When Zn2PN3 (Cmc21) is measured, the band gap is 3.7 eV (powder, diffuse reflectance). When Zn2PN3 (Cmc21) is calculated with DFT-r2SCAN, the computed energy gap is 3.17 eV.
We ran DFT-r2SCAN on Al2 Co3 (#166) (+0.8% [0001] uniaxial strain) and found that its lattice constant a is 4.937 Å, its lattice constant c is 18.32 Å, its crystal density is 5.946 g/cc, its mean nearest-neighbour distance is 2.468 Å, its shortest Al–neighbor distance in the first coordination shell is 2.468 Å and its longest Al bond length in the first coordination shell is 2.611 Å.
We ran SOGGA on Hg4 Se1 Te4 Zn1 (#119) (-1% (001) biaxial strain) and found that its V/N is 31.4 A^3/atom.
In the lab, RhSn2 (I4/mcm) shows a volume of 19.25 Å³/atom (diffraction). When RhSn2 (Fddd) is calculated with DFT-r2SCAN, the V/N is 20.1 A^3/atom.
We ran DFT-r2SCAN on hexagonal Co$_{2}$Ge and found that its V/N is 11.2 A^3/atom.
When C$_{6}$H$_{16}$Al$_{2}$Cl$_{4}$N$_{2}$ (#2) (at 1.5 GPa) is calculated with DFT (LDA), the hole effective mass m$_{h}$* harmonically averaged over directions is 2.417 m₀.
When Hg1 Se3 Te1 Zn3 (#44) is calculated with Stillinger-Weber (force field), the bulk modulus is 65 GPa.
When C$_{6}$H$_{8}$N$_{2}$O$_{2}$ (#14) ((010) biaxial strain, ε$_{∥}$ = +2%, ε$_{⊥}$ = 0) is calculated with PET-OMAD-S+D3(BJ) (machine-learned potential), the energy relative to the unstrained structure is 0.590 meV atom⁻¹ and the average in-plane stress (tensile positive) is 0.558 GPa.
We ran DFT-PBEsol on Li4 Si2 Sr3 (#12) and found that its V/N is 24.6 A^3/atom.
When Co1 Cr1 Pt6 (#99) is calculated with PBEsol+DMFT, the largest lasting magnetic moment of any d shell in the paramagnetic regime is 3.359 μB and the maximum equal-time d-shell moment is 3.646 μB.
When Ge5 Sn3 (#215) is calculated with DFT-PBEsol, the V/N is 27.1 A^3/atom.
We ran GLLB-SC on Cd1 O3 Ti1 (#140) (remark: doubtful) and found that its hole effective mass m$_{h}$* harmonically averaged over directions is 2.197 m₀.
We ran BLYP on CdZn7O8 (P3m1) and found that its V/N is 13.3 A^3/atom.
We ran DFT-r2SCAN on Ag3InP2O8 (C2/m) (+3% biaxial strain in the (001) plane) and found that its hole effective mass m$_{h}$* harmonically averaged over directions is 2.561 m₀, its energy relative to the unstrained structure is 6.212 meV atom⁻¹ and its average in-plane stress (tensile positive) is 2.893 GPa.
We ran DFT-r2SCAN on Y2 Zn17 (#166) ((0001) biaxial strain, ε$_{∥}$ = +2.4%, ε$_{⊥}$ = 0) and found that its average DOS within approximately ±0.4 eV of the Fermi level is 0.237 states/eV per atom, its energy relative to the unstrained structure is 11.65 meV atom⁻¹ and its average in-plane stress (tensile positive) is 4.988 GPa.
We ran DFT-HSE06 on Pt2SnGeSe2 (P21) (-4.5% biaxial strain in the (001) plane) and found that its V/N is 18.3 A^3/atom.
We ran MACE-MPA-0 (machine-learned potential) on K6O2ClBr (Cmmm) and found that its V/N is 28.5 A^3/atom.
We ran PBEsol+DMFT on MgCdRh8Zn4Sn2 (I4/mmm) and found that its largest lasting magnetic moment of any d shell in the paramagnetic regime is 0.062 μB, its maximum equal-time d-shell moment is 1.077 μB and its quasiparticle mass enhancement factor m*/m$_{b}$ is 1.142.
We ran HSE06+D3 on C8H6Te2 (P21/c) (at 1.5 GPa) (remark: doubtful) and found that its m$_{e}$* is 1.65 m₀.
When HfPdAuAl (F-43m) is calculated with SCAN, the average DOS within approximately ±0.2 eV of the Fermi level is 0.413 states/eV per atom and the mean Fermi speed is 6.518 10⁵ m/s.
When Pt1 Se4 W1 (#166) is calculated with r²SCAN+rVV10, the computed energy gap is 0.00 eV.
We ran SevenNet-l3i5 (machine-learned potential) on Mg2Ir3Ga (R-3m) (on the lattice of Mg2Co3Ga) and found that its bulk modulus is 298 GPa.
We ran MACE-MPA-0 (machine-learned potential) on Ge2 O6 Zr1 (#162) and found that its bulk modulus is 190 GPa.
We ran DFT-PBEsol on Mn1 Ni1 Pt1 Rh1 (#47) and found that its crystal density is 13.26 g/cc, its mean nearest-neighbour distance is 2.605 Å, its lattice constant a is 3.613 Å, its b-axis lattice constant is 3.754 Å, its lattice constant c is 3.801 Å and its average of the 12 shortest interatomic distances from the Mn site is 2.633 Å.
We ran EAM (force field) on Au1 Cu9 Ni2 (#123) and found that its V/N is 12.1 A^3/atom.
We ran DFT-PBEsol on Au2Ag3 (R-3m) and found that its formation enthalpy is -0.04 eV atom⁻¹.
When C4H3Cl2NS (P21/c) (at 3 GPa) is calculated with r²SCAN+D3(BJ), the hole effective mass m$_{h}$* harmonically averaged over directions is 1.827 m₀.
We ran DFT-PBEsol on Ge1 Pb4 Sn1 (#164) (at 1 GPa) and found that its V/N is 35.7 A^3/atom.
We ran PET-OMAD-S+D3(BJ) (machine-learned potential) on H3 Te2 (#1) (remark: without LO-TO splitting) and found that its highest-frequency Γ mode without LO–TO splitting is 1721 cm^-1.
When Co1 Cu8 Ni2 Ru1 (#139) is calculated with MACE-MPA-0 (machine-learned potential), the bulk modulus is 150 GPa.
When Cr2 Hf1 N2 Ti1 (#6) is calculated with DFT-r2SCAN, the average DOS within approximately ±0.2 eV of the Fermi level is 0.323 states/eV per atom, the near-E$_{F}$ spin polarization is -28.58 % and the max. atomic spin moment m$_{s}$ is 1.602 μB.
When Co1 In6 (#123) (+2% [100] uniaxial strain) is calculated with HISS, the V/N is 22.8 A^3/atom.